First-principles data

Q: What does PBE give for Sc3Al2N5 (space group R-3m) (-0.75% uniaxial strain along [11-20])?
A: The atomic volume is 10.3 A^3/atom.

Q: What does PBEsol give for CrCS (space group Pmn21) (under uniaxial strain of -1% in the [001] direction)?
A: The atomic volume is 10.7 A^3/atom.

Q: What does PBE give for L10 ZnNi (space group P4/mmm) (under uniaxial strain of -1% in the [110] direction)?
A: The atomic volume is 12.1 A^3/atom.
When unstrained ZnNi (P4/mmm) is measured, the volume is 12.19 Å³/atom (diffraction).

Task: estimate the PET-OMat-S (machine-learned potential) result for Tl2Sc3La3C2 (space group P-4m2) (-1.5% (001) biaxial strain).
Answer: atomic volume 23.3 A^3/atom

Task: estimate the SCAN result for ZnPbTe2 (space group P-4m2).
Answer: atomic volume 36.5 A^3/atom

Q: What does PBEsol give for In2CaSi2 (space group P4mm) (under uniaxial strain of +0.5% in the [001] direction)?
A: The atomic volume is 27.1 A^3/atom.

Q: What does Stillinger-Weber (force field) give for ordered Cd0.25Hg0.25Zn0.5S (space group Cm) (-3.6% (010) biaxial strain)?
A: The atomic volume is 21.4 A^3/atom.

Q: What does PBEsol give for ZnMg2O3 (space group P-3m1)?
A: The atomic volume is 11.1 A^3/atom.

Task: estimate the PBEsol result for Zn3SSeTe (space group P3m1) (-0.5% (0001) biaxial strain).
Answer: atomic volume 23.0 A^3/atom

Task: estimate the PBE result for Fe3TbGe9 (space group R32).
Answer: atomic volume 16.7 A^3/atom

Task: estimate the PBEsol result for Ti2WHfO8 (space group Cmmm) (remark: doubtful).
Answer: atomic volume 11.1 A^3/atom

Task: estimate the PBEsol result for CaTe (space group P63/mmc).
Answer: atomic volume 38.5 A^3/atom
Experimentally, CaTe (Fm-3m) has a volume of 31.93 Å³/atom (diffraction).